Simulation summary

According to DFT (r2SCAN), Ta4Nb2Si2C7P (space group P3m1) (dopants far apart) has a density of states within about 0.4 eV of the Fermi level of 0.404 states/eV per atom. According to DFT (PBEsol), the (100) surface plane of Rb2AgVSe4 (space group Fddd) (d_slab = 7.4 Å) has a work function of 3.99 eV. According to hybrid DFT (HSE06), c-Zr3N4 (space group I-43d) has a volume of 10.9 Å³ per atom. In the lab, it shows a volume of 10.94 Å³/atom (diffraction). According to DFT (PBEsol), Cs3Rb2AuSb2 (space group R-3m) has a mean electron mass of 0.19 electron masses. According to DFT (PBEsol), CoPt2Ni (space group R-3m) has a calculated band gap of 0.00 eV. At the DFT (PBEsol) level, a neutral V_{Bi} center (site 2 of 3) in MgBi4O8 (space group P-1) (26-atom supercell, elemental reference states) shows a defect formation energy of 5.62 eV. According to PET-OMat-S (machine-learned potential), ZnCdHg3STe4 (space group Cm) (remark: doubtful: the cell and its end members may not have kept one structure) has an energy of mixing from Cd2Hg3STe4 and Zn2Hg3STe4 in the R3m structure of -1.958 meV/atom. According to GFN1-xTB (tight binding), Al substituting for Ti in anti-CdI2-type Ti2O (space group P-3m1) (1 in 18) has a density of states within about 0.4 eV of the Fermi level of 2.537 states/eV per atom. According to WC, an Ag_{Zn} center in Ru2ZnAl3 (space group P4/mmm) (substituted fraction x = 1/4) (remark: doubtful) has a density of states within about 0.4 eV of the Fermi level of 0.326 states/eV per atom. According to hybrid DFT (HSE06), a Cl_{Te} center in ordered CdSe0.5Te0.5 (space group P3m1) (substituted fraction x = 1/9) has a calculated widest gap near the Fermi level of 1.070 eV and a calculated gap between filled and empty levels of 0.000 eV. At the vdW-DF-cx level, SrVCoP2 (space group I-4m2) shows a calculated band gap of 0.00 eV. According to r²SCAN+rVV10, the (11-20) surface of Ti2Fe3Sb2 (space group R3m) (6.3 Å film) has an ionization potential of 4.28 eV. According to DFT (PBEsol), zircon GdVO4 has an energy of formation of -3.07 eV per atom. At the DFT (r2SCAN) level, the (110) surface plane of YScInAl (space group F-43m) (d_slab = 5.0 Å) shows a density of states within about 0.2 eV of the Fermi level of 0.925 states/eV per atom. At the DFT (LDA) level, Pb substituting for In in Mg2In3GaO8 (space group R-3m) (1 in 12) (remark: doubtful) shows a net spin moment of the cell of 0.481 μB and a largest spin moment on one atom of 0.105 μB. According to GW (G₀W₀@r²SCAN), the (100) surface plane of CuNb2O6 (space group P-1) (d_slab = 7.3 Å) (remark: not the ground state) has a calculated band gap of 3.71 eV. As measured, CuNb2O6 (phase not stated) has a band gap of 1.9 eV (powder, p-type, solution combustion synthesis, calcined at 600 C). According to HISS, the (10-11) surface plane of Ni4Zn (space group R-3m) (d_slab = 6.5 Å) (remark: doubtful: the cells may be in different spin or electronic states, so their differences needn't come from the stated change) has a net moment of 0.71 μB per atom. According to DFT (PBEsol), the (10-10) surface plane of Zr6PdSe2 (space group P-62m) (d_slab = 12.9 Å) has a surface energy of 1.39 J/m². According to DFT (PBEsol), a Co_{Fe} center (14-fold site) in Fe3GaAl2 (space group P4/mmm) (substituted fraction x = 1/12) (remark: doubtful: the average over energy may be far from the value at the Fermi level itself, and can even change the other way) has a spin polarisation near the Fermi level of -55.20 %. At the PET-MAD-S 1.6 (machine-learned potential) level, the (10-10) surface plane of SrAgCu2Sb2 (space group P-3m1) (d_slab = 11.4 Å) shows a surface energy of 0.77 J/m². At the DFT (r2SCAN) level, RuAl8 (space group I4/mmm) shows a density of states within about 0.2 eV of the Fermi level of 0.405 states/eV per atom. At the DFT (r2SCAN) level, the (001) surface plane of Au6AgIn3 (space group P2_1/m) (d_slab = 10.1 Å) shows a density of states within about 0.2 eV of the Fermi level of 0.310 states/eV per atom. According to hybrid DFT (HSE06), Ta substituting for W in WAlO4 (space group Cmmm) (1 in 4) (remark: doubtful: the cell's symmetry or starting geometry may have kept it from a lower structure) has a density of states within about 0.4 eV of the Fermi level of 0.111 states/eV per atom. According to DFT (PBEsol), a neutral Al_{Y} center (4-fold site) in Y5InAl2 (space group Fmmm) (supercell size: 32 atoms) has a density of states within about 0.4 eV of the Fermi level of 1.047 states/eV per atom.